crystal	space group	case	method	remark	result	expt.
KSrVO4	P212121	-	r2SCAN+rVV10	-	crystal density 3.79 g/cm3; decomposition energy (negative if stable) -44 meV per atom; cohesive energy 5.67 eV atom⁻¹	-
tetragonal CuGa3P2Se2	P-4m2	-	HSE06	-	heat of formation -0.57 eV atom⁻¹	-
orthorhombic Ti3Fe	Immm	-	r²SCAN	-	bulk modulus 120 GPa	-
tetragonal ordered AgGa0.5Al0.5S2	I-4	-	DD-r2SCANH with spin-orbit coupling	-	DD-r²SCANH direct–fundamental gap difference Eg,dir − Eg 0.00 eV	-
cubic Ti3GeO8	P-43m	-	Boltzmann equation in r2SCAN	-	r2SCAN BTE coherent share of κ_lat at 300 K 29.57 %; r2SCAN Boltzmann-transport lattice thermal conductivity anisotropy (highest/lowest direction) at 300 K 1.00; r2SCAN phonon thermal conductivity κph in the direction of poorest heat conduction at 300 K 3.35 W/m·K; r2SCAN BTE mode-averaged phonon linewidth normalized by frequency at 300 K 5.36 %; BTE-calculated mean phonon thermal conductivity κph at 300 K using the r²SCAN functional 3.35 W/m·K	-
tetragonal AgCuHgSiTe4	I-4	-	strained cells' levels (r2SCAN, without spin-orbit coupling)	-	conduction-band deformation potential 6.4 eV	-
orthorhombic ThRh2In2	Cmc21	(131) surface	r2SCAN+rVV10	-	surface energy σ 1.31 J/m2	-
Ca2GeO4	Pnma	-	PBE0	-	atomic volume 14.5 A^3/atom	volume = 14.46 Å³/atom (295 K, diffraction)
rhombohedral NdBiO3	R3c	-	HSE06	4f moments left out	magnetization M 0.00 μ_B/atom	-
fergusonite LuNbO4	C2/c	-	r²SCAN	-	largest eigenvalue of κ_lat (r2SCAN, phonon BTE, T = 300 K) 5.50 W/m·K	-
tetragonal Na5CuI4	I4/mmm	-	HSE06	-	calculated direct gap Eg^dir 2.36 eV	-
cubic CuGaCr4Te8	F-43m	-	r²SCAN	the magnetic order is undecided	magnetization M 0.85 μ_B/atom	-